Simulation summary

We ran PBE on a (001)-oriented surface of tetragonal Zr<sub>3</sub>CN<sub>2</sub> (I4/mmm, tetragonal) (20.9-Å-thick slab) and found that its theoretical bandgap energy is 0.00 eV.
When Rb2TeBr6 (Fm-3m) is calculated with HSE03, the theoretical bandgap energy is 2.16 eV. When it is measured, the optical gap is 2.0 eV (300 K, diffuse reflectance).
We ran PBE0@PBE on monoclinic ordered In<sub>0.5</sub>Al<sub>0.25</sub>Ga<sub>0.25</sub>P (Pm, monoclinic) and found that its theoretical bandgap energy is 2.75 eV. Experiment gives In0.5Al0.25Ga0.25P (alloy, F-43m) a band gap of 2.25 eV (disordered alloy, at direct-indirect crossover composition).
When a (110)-oriented film of GaSb (≈9 Å thick, Sb → As substitution at the outermost Sb sites) is calculated with LDA, the theoretical bandgap energy is 0.54 eV.
We ran HSE06 on zinc-blende AlP (F-43m, cubic) and found that its theoretical bandgap energy is 2.30 eV. Measurements on it find a band gap of 2.42 eV (zincblende, 300 K, indirect).
When rhombohedral ordered In<sub>0.8</sub>Al<sub>0.2</sub>P<sub>0.6</sub>Sb<sub>0.4</sub> (R3m, rhombohedral) is calculated with PBE, the theoretical bandgap energy is 0.00 eV.
When CsAsO2 (Pbcm) is calculated with HSE06@PBE, the theoretical bandgap energy is 5.14 eV.
We ran HSE06 on a 2D form of ordered SnS<sub>1.25</sub>Se<sub>0.75</sub> and found that its theoretical bandgap energy is 1.62 eV.
We ran PBEsol on a (010)-oriented surface of baddeleyite-type TiO<sub>2</sub> (7.3-Å-thick slab) and found that its theoretical bandgap energy is 1.88 eV. When bulk TiO2 (phase not stated) is measured, the band gap is 3.0 eV (298 K).
We ran AM05 on the (110) surface of LiAlH4 (P-43m) (11.3 Å film) and found that its theoretical bandgap energy is 3.68 eV.
We ran LDA on a (100)-oriented surface of laurionite-type HPbOBr (10.9-Å-thick slab) (remark: doubtful: the cell isn't fully relaxed) and found that its theoretical bandgap energy is 2.70 eV.
We ran PBE on monoclinic ordered BiSbSe<sub>1.5</sub>Te<sub>1.5</sub> (Pm, monoclinic) and found that its theoretical bandgap energy is 0.36 eV.
We ran r²SCAN+rVV10 on a (110)-oriented surface of tetragonal BiPd<sub>2</sub>SrP (I4mm, tetragonal) (6.6-Å-thick slab) and found that its theoretical bandgap energy is 0.00 eV.
When a (10-10)-oriented surface of hexagonal SnTiCu (P6<sub>3</sub>mc, hexagonal) (3.8-Å-thick slab) is calculated with PBE, the theoretical bandgap energy is 0.00 eV.
When a sheet of Ga6TeS2Se3 is calculated with PBE, the theoretical bandgap energy is 1.94 eV.
When a (11-20)-oriented surface of rhombohedral ordered Mg<sub>0.5</sub>Cd<sub>0.5</sub>Se (R3m, rhombohedral) (10.8-Å-thick slab) is calculated with PBE, the theoretical bandgap energy is 1.81 eV.
When the (110) surface of AuAgZn2 (Fm-3m) (6.6 Å film) is calculated with r²SCAN+rVV10, the theoretical bandgap energy is 0.00 eV.
We ran PBEsol+D3 on a (11-20)-oriented surface of trigonal ordered In<sub>0.5</sub>Ga<sub>0.5</sub>Sb (P3m1, trigonal) (6.8-Å-thick slab) and found that its theoretical bandgap energy is 0.58 eV. When bulk In0.5Ga0.5Sb (alloy, F-43m) is measured, the band gap is 0.34 eV.
When the (11-20) surface of rhombohedral Sb (R-3m) (8.7 Å film) is calculated with revPBE+D3(BJ), the theoretical bandgap energy is 0.00 eV. Measurements on bulk Sb (amorphous) find a band gap of 0.1 eV.
When a (101)-oriented surface of β1-ZnPd (8.9-Å-thick slab) is calculated with LDA, the theoretical bandgap energy is 0.00 eV.
When trigonal Zr<sub>2</sub>Hf<sub>2</sub>CN<sub>3</sub> (P-3m1, trigonal) is calculated with LDA, the theoretical bandgap energy is 0.00 eV.
When a (010)-oriented surface of orthorhombic ordered Mg<sub>0.25</sub>Cd<sub>0.25</sub>Zn<sub>0.5</sub>O (Amm2, orthorhombic) (4.0-Å-thick slab) is calculated with r²SCAN0+D4, the theoretical bandgap energy is 0.00 eV.
We ran HSE06 on rhombohedral SbAs<sub>3</sub> (R3m, rhombohedral) and found that its theoretical bandgap energy is 0.00 eV.
When a 2D form of Janus SnSSe (P3m1, trigonal) (3 monolayers) is calculated with HSE06@PBE, the theoretical bandgap energy is 1.27 eV. When SnSSe (alloy, P-3m1) is measured, the band gap is 1.59 eV (nanostructure, diffuse reflectance).
When a (0001)-oriented surface of lonsdaleite Si (H-capped slab of thickness 6.3 Å) is calculated with PBEsol, the theoretical bandgap energy is 1.09 eV. Experimentally, bulk Si (4-layer polytype, P63/mmc) has a band gap of 1.2 eV (optical transmission).
When the (11-20) surface of WMo2CrN4 (P-3m1) (7.0 Å film) is calculated with PBE (remark: doubtful), the theoretical bandgap energy is 0.00 eV.
When the (010) surface of SrF2 (Pnma) (3.8 Å film) is calculated with PBE, the theoretical bandgap energy is 6.85 eV.
When a (100)-oriented surface of monoclinic ordered Zr<sub>0.8</sub>Ti<sub>0.2</sub>C (C2/m, monoclinic) (19.0-Å-thick slab) is calculated with PW91, the theoretical bandgap energy is 0.00 eV.
We ran PBE on a (11-20)-oriented surface of trigonal Si<sub>2</sub>CGe (P3m1, trigonal) (5.2-Å-thick slab) and found that its theoretical bandgap energy is 0.00 eV.
When the (100) surface of Ga4AlPAs4 (I-4m2) (8.0 Å film) is calculated with HSE06, the theoretical bandgap energy is 1.72 eV.
We ran PBEsol on a (11-20)-oriented surface of hexagonal CdTe (9.2-Å-thick slab) and found that its theoretical bandgap energy is 1.64 eV. As measured, CdTe (wurtzite, P63mc) has a band gap of 1.53 eV (nanostructure, micro-photoluminescence).
We ran HSE06@PBE on orthorhombic ordered Mg<sub>0.25</sub>Cd<sub>0.5</sub>Zn<sub>0.25</sub>O (Amm2, orthorhombic) and found that its theoretical bandgap energy is 2.05 eV.